Calculated properties

Q: What does MACE-MPA-0 (machine-learned potential) give for cubic AlCo2Si (Fm-3m) (ε_biax = +0.8% in the (110) plane)?
A: The volume per atom is 10.9 Å^3/atom.

Q: What does HSE12s give for hexagonal B2V?
A: The calculated band gap is 0.00 eV.
In experiments on it, the band gap is 0 eV (a metal, no gap).

Q: What does DFT-PBEsol give for hexagonal AsTi (P6_3/mmc) (uniaxial [11-20] strain of +4.5%)?
A: The N(E) within ~0.2 eV of E_F is 0.456 states/eV per atom, the total energy per atom referenced to zero strain is 14.77 meV/atom and the uniaxial tensile stress (negative in compression) is 6.208 GPa.

Task: estimate the DFT-r2SCAN result for NaMnSb (P4/nmm) (-1% uniaxial strain along [100]).
Answer: net spin moment 0.00 μB/atom

Task: estimate the r2SCAN+D4 result for alpha-rhombohedral B (ε_biax = +1.2% in the (0001) plane).
Answer: calculated band gap 1.76 eV
Experiment gives unstrained B (phase not stated) a band gap of 1.55 eV (298 K).

Q: What does PET-OMAD-S (machine-learned potential) give for tetragonal Cr4Ru (I4/m) (remark: without LO-TO splitting)?
A: The top zone-centre optical mode is 301 1/cm.

Q: What does DFT-PBEsol give for trigonal Al3NP2 (P3m1)?
A: The second-order elastic constant C44 is 41.89 GPa, the VRH Poisson's ratio is 0.300, the H_V (empirical estimate) is 7.117 GPa, the polycrystalline longitudinal elastic wave velocity v_l is 8.003 km/s, the shear sound speed (polycrystalline) is 4.275 km/s and the θ_D^el is 554.7 K.

Q: What does optB88-vdW give for monoclinic BrCaS2Sb (C2/m)?
A: The calculated lowest direct band-gap energy E_dir is 1.693 eV.

Q: What does DFT-r2SCAN give for monoclinic AgSScSe (Cm) (ε_biax = -1% in the (010) plane)?
A: The lattice parameter a is 6.618 angstrom, the length of lattice vector b is 3.827 angstrom, the c-axis lattice parameter is 6.528 angstrom, the ρ_calc is 5.326 g/cm³, the avg. NN distance r_NN is 2.629 angstrom and the smallest first-neighbour distance of silver is 2.649 angstrom.

Task: estimate the DFT-PBEsol result for cubic AgCaH6Rh (F-43m).
Answer: calculated lowest direct band-gap energy E_dir 3.045 eV

Task: estimate the DFT-PBEsol result for cubic AlGaNi (F-43m).
Answer: ΔH_f -0.40 eV/atom

Q: What does SCAN give for BaAg2SiSe4 (I222)?
A: The calculated lowest direct band-gap energy E_dir is 1.022 eV.